Simulation summary

According to r²SCAN+U, veszelyite (Cu2Zn(PO4)(OH)3·2H2O) has a V/N of 9.1 Å^3/atom. As measured, it has a volume of 9.18 Å³/atom (296 K, diffraction).
At the r2SCAN level, Li3TbAs2 (P-3m1) shows a V/N of 17.5 Å^3/atom.
At the r2SCAN level, LaCuF6 (R-3m) shows a V/N of 12.0 Å^3/atom.
According to r²SCAN+rVV10, Sr4SnSe5 (I4) has a V/N of 30.0 Å^3/atom.
At the r2SCAN level, CaPt2AuO6 (Cmmm) shows a V/N of 12.3 Å^3/atom.
At the r2SCAN level, RbSO4F (P-1) shows a V/N of 15.4 Å^3/atom.
According to r²SCAN+U, RbCo(SO4)2 (C2/m) has a V/N of 14.2 Å^3/atom.
According to r2SCAN, Mn5Pd6Al (Immm) has a V/N of 14.7 Å^3/atom.
At the r2SCAN level, BaCa2ZnF8 (P-1) shows a V/N of 14.9 Å^3/atom.
According to r2SCAN, Cs3K2CeF9 (P-3m1) has a V/N of 23.0 Å^3/atom.
According to r2SCAN, CsK3Zn2H8 (P-3m1) has a V/N of 19.8 Å^3/atom.
According to r²SCAN+rVV10, C20H16Cu2N4O21V8 (P-1) has a V/N of 11.2 Å^3/atom.
According to r²SCAN+rVV10, UIrS4 (P2/m) has a V/N of 21.4 Å^3/atom.
At the r²SCAN+U level, Na2YPuO4 (P2/m) shows a V/N of 14.4 Å^3/atom.
At the r2SCAN level, KMgGaF6 (Imma) shows a V/N of 14.5 Å^3/atom.
According to r2SCAN, Sc2RhPd (P4/mmm) has a V/N of 17.2 Å^3/atom.
According to r²SCAN+rVV10, Sr8NiPd2 (C2/m) has a V/N of 41.0 Å^3/atom.
At the r2SCAN level, SrTi2Sb2O (P4/mmm) shows a V/N of 22.2 Å^3/atom.
According to r2SCAN, La2HfFe9 (R-3m) has a V/N of 15.7 Å^3/atom.
At the r2SCAN level, RbKNpO4 (I4mm) shows a V/N of 18.1 Å^3/atom.
According to r²SCAN+rVV10, SrAgScTe2Se (Cmcm) has a V/N of 26.9 Å^3/atom.
According to r2SCAN, NpS (Fm-3m) has a V/N of 22.7 Å^3/atom.
At the r²SCAN+rVV10 level, C4H6ClCuN10 (P2/c) shows a V/N of 11.2 Å^3/atom. Measurements on it find a volume of 11.74 Å³/atom (292 K, diffraction).
According to r²SCAN+rVV10, C17H14CuN3S (P-1) has a V/N of 9.7 Å^3/atom.
According to r2SCAN, K2Pt3PuO12 (R-3m) has a V/N of 14.9 Å^3/atom.
According to r2SCAN, Er8CoGa3 (P63mc) has a V/N of 23.9 Å^3/atom.
At the r2SCAN level, Y2MgS3 (I4/mmm) shows a V/N of 20.2 Å^3/atom.
At the r²SCAN+rVV10 level, La8GeP5 (I-4) shows a V/N of 26.4 Å^3/atom.
According to r²SCAN+U+rVV10, KHgNiCl6 (C2) has a V/N of 27.0 Å^3/atom.
According to r2SCAN, In6Ga5Sn (C2/m) has a V/N of 23.5 Å^3/atom.
At the r2SCAN level, MnPd3Cu2 (Cmmm) shows a V/N of 13.7 Å^3/atom.
According to r2SCAN, Ta2V3Mo6 (C2/m) has a V/N of 15.4 Å^3/atom.